Calculated properties

r²SCAN gives cubic IrGe (space group P213, no. 198) a V/N of 15 A^3/atom. Experimentally, IrGe (Pnma) has a volume of 15.37 Å³/atom (diffraction). vdW-DF2 gives tetragonal CaRuRhAs2 (space group I-4m2, no. 119) (remark: doubtful: it relaxed to a cell whose proportions differ from the given one's by over 8%) a V/N of 21 A^3/atom. r²SCAN predicts that orthorhombic FrCs3CuBr3 (space group Amm2, no. 38) has a V/N of 50 A^3/atom. PET-OMAD-S (machine-learned potential) gives PbZn3Se2Te2 (space group Cm) a V/N of 28 A^3/atom.